Calculated properties

Nb5Bi in Cmmm by SevenNet-l3i5 (machine-learned potential) (remark: doubtful: it relaxed to a cell whose proportions differ from the given one's by over 8%) => bulk modulus K 158 GPa
V in Im-3m by DFT (PBEsol) => average DOS within approximately ±0.4 eV of the Fermi level 1.637 states/eV per atom
ordered In0.25Al0.75Sb0.5As0.5 in Cm, +1.6% equibiaxial strain in (010) by r2SCAN+D4 => strain energy 5.425 meV per atom, mean in-plane stress σ_∥ (positive = tensile) 1.977 GPa
HfVW in P3m1, on the lattice of TiVW by DFT (PBEsol) => (ρλ)_ab 6.760 10⁻¹⁶ Ω m², c-axis resistivity–mean free path product 5.776 10⁻¹⁶ Ω m²
CuAl in Pm by DFT (LDA) => mean atomic volume 12.9 Å³ per atom; vs observed: CuAl (C2/m): volume = 14.03 Å³/atom (diffraction)
Mo6IrPt in Pm-3 by PET-OMAD-S (machine-learned potential) => v_t (polycrystal) 2.705 km s⁻¹, elastic-constant Debye temperature T_D 365.6 K
LiCu2Si in Fm-3m, at a pressure of 5 GPa by DFT (r2SCAN) => mean atomic volume 11.2 Å³ per atom; vs observed: LiCu2Si (Fm-3m) at ambient pressure: volume = 12.04 Å³/atom (diffraction)
InAg2Sb in Pmmm by SevenNet-l3i5 (machine-learned potential) => ΔE_f 0.08 eV per atom
Si5Sn in P3m1 by DFT (r2SCAN) => computed direct band gap 0.688 eV
YInGa2N4 in I-4 by r2SCAN+D3(BJ)-ATM => wavenumber of the lowest-lying optical phonon at the Brillouin zone centre (negative if imaginary) 154.5 cm^-1, one-third of the trace of the high-frequency dielectric tensor 6.335, directionally averaged long-wavelength refractive index 2.517
MgTaCo2 in P4/mmm, -0.8% equibiaxial strain in (001) by PET-OMat-S (machine-learned potential) => mean atomic volume 14.3 Å³ per atom
In7N2P4As in R3m, -2.25% [11-20] uniaxial strain by r2SCAN+D4 => strain energy 3.261 meV per atom, σ (uniaxial, tension positive) -2.083 GPa
WInO4 in Cmmm, +2% equibiaxial strain in (001) by MS-PBEl => average DOS within approximately ±0.2 eV of the Fermi level 0.197 states/eV per atom, strain energy 8.404 meV per atom, mean in-plane stress σ_∥ (positive = tensile) 5.771 GPa
palladium(IV) oxide (PdO2) in P6_3mc by M06-SX => computed direct band gap 3.429 eV
NbPd3Zn2 in P4/mmm by DFT (r2SCAN) => ΔE_f -0.51 eV per atom
ordered Ga0.5Al0.5BN2 in Pm by PET-OMAD-S (machine-learned potential) => bulk modulus K 257 GPa
BaScCuTe3 in Cmcm by B3PW91 => computed VBM–CBM gap 1.32 eV
tetragonal perovskite SrNbO3 in I4/mcm by hybrid DFT (HSE06) => ΔE_f -2.88 eV per atom
Hf2CN4 in P-3m1, -1% uniaxial strain along [0001] by hybrid DFT (HSE06) => computed direct band gap 3.766 eV, strain energy 1.194 meV per atom, σ (uniaxial, tension positive) -2.937 GPa
spinel magnesium orthogermanate, -1.5% [001] uniaxial strain by G0W0+BSE => index of refraction at 589 nm (excitons included) 1.759; vs observed: unstrained Mg2GeO4 (spinel, Fd-3m): refractive index = 1.768 (at 589 nm)
CsInTe2 in I-4m2 by hybrid DFT (HSE06) (remark: without LO-TO splitting) => highest phonon wavenumber at q = 0 (without LO–TO splitting) 182 cm^-1
ZrFe5 in F-43m, at a pressure of 5 GPa by DFT (r2SCAN) => average DOS within approximately ±0.2 eV of the Fermi level 0.374 states/eV per atom, degree of spin polarisation around E_F -32.54 %, largest local magnetic moment (spin contribution) 3.045 Bohr magnetons
ordered Hf2.5Zr0.5Rh2Cu in I4/mmm by OFR2 => ΔE_f -0.60 eV per atom
MoMn4 in I4/m by PBEsol+SOC (remark: doubtful) => average DOS within approximately ±0.2 eV of the Fermi level 1.620 states/eV per atom, largest local magnetic moment (spin contribution) 2.823 Bohr magnetons, largest orbital moment magnitude on any atom 0.009 Bohr magnetons
CsVN2 in Fd-3m by N12-SX => computed VBM–CBM gap 1.30 eV
ordered Ca2Se0.5S2.5 in Cm by DFT (PBEsol) => bulk modulus K 50 GPa
Sc5Ga3N8 in Pmmm by DFT (PBEsol) => wavenumber of the lowest-lying optical phonon at the Brillouin zone centre (negative if imaginary) 67.13 cm^-1
AlGaSe5 in I-4, at a pressure of 2 GPa by DFT (r2SCAN) => static relative permittivity 21.3
Pd5SnSe2 in I4/mmm, +3% equibiaxial strain in (001) by r2SCAN+D3(BJ)-ATM => average DOS within approximately ±0.2 eV of the Fermi level 0.502 states/eV per atom, mean in-plane stress σ_∥ (positive = tensile) 2.519 GPa
LiCuGa2Se3S in P1 by DFT (PBEsol) => orientationally averaged effective hole mass (harmonic average) 0.388 m_0, Voigt–Reuss–Hill shear modulus 24.70 GPa, Young's modulus (Voigt–Reuss–Hill average) 64.62 GPa, max. Γ phonon freq. (computed cell) 408.4 cm^-1, enthalpy of mixing ΔH_mix from the I-4 end members LiCuGa2Se4 and LiCuGa2S4 2.503 meV per atom, ν_H 0.308
OsPt4 in I4/m by DFT (r2SCAN) => wavenumber of the lowest-lying optical phonon at the Brillouin zone centre (negative if imaginary) 115.5 cm^-1
MgBeCd4Se2Te4 in C2, +1% [010] uniaxial strain by BEEF-vdW => strain energy 0.210 meV per atom, σ (uniaxial, tension positive) 0.266 GPa